First-principles data

Within r2SCANh, Lu3CuSiS7 (R3) is found to have a formation energy per atom of -1.63 eV/atom.
Mn5O2(BO3)2 (C2, no. 5) was studied in r2SCAN+U, where its formation energy per atom equals -2.15 eV/atom.
NaNi3O6 (C2/m, no. 12) was studied in r2SCAN+rVV10, where its formation energy per atom equals -1.21 eV/atom.
Within r2SCAN+rVV10, ordered SnSe0.5S1.5 (Pm, no. 6) is found to have a formation energy per atom of -0.49 eV/atom.
NiZr2S4 (Cm, no. 8) was studied in r2SCAN+rVV10, where its formation energy per atom equals -1.58 eV/atom.
Within DFT-PBE, Ta4PtB2 (Cmmm, no. 65) is found to have a formation energy per atom of -0.54 eV/atom.
Within DFT (r2SCAN), AuCdSn3 (R-3m, no. 166) is found to have a formation energy per atom of -0.07 eV/atom.
CaCoNi3B (P6/mmm, no. 191) was studied in DFT (r2SCAN), where its formation energy per atom equals -0.22 eV/atom.
Within r2SCAN+rVV10, ordered LaBr0.5Cl2.5 (Pm, no. 6) is found to have a formation energy per atom of -2.77 eV/atom.
Within r2SCAN+rVV10, FeNbSe2 (P3m1, no. 156) is found to have a formation energy per atom of -0.53 eV/atom.
Within r2SCAN+rVV10, Cs2CaH4 (I4/mmm, no. 139) is found to have a formation energy per atom of -0.48 eV/atom.
Be2SiO4 (I-42d) was studied in hybrid DFT (HSE06), where its formation energy per atom equals -2.81 eV/atom. Experimentally, Be2SiO4 (phenacite, R-3) has a formation enthalpy of -2143 kJ/mol (298 K).
disilicon dinitride oxide (R3, no. 146) was studied in DFT (r2SCAN), where its formation energy per atom equals -1.59 eV/atom. In the lab, Si2ON2 (Cmc21) shows a formation enthalpy of -888 kJ/mol (powder, 298.15 K, Knudsen-cell mass spectrometry).
Within r2SCAN+rVV10, Mn5P2Se2 (P-3m1) is found to have a formation energy per atom of -0.70 eV/atom.
Within DFT (r2SCAN), defect chalcopyrite zinc thiogallate (I-4, no. 82) is found to have a formation energy per atom of -0.90 eV/atom.
K2Ge4Se4S5 (P1, no. 1) was studied in DFT (r2SCAN), where its formation energy per atom equals -0.61 eV/atom.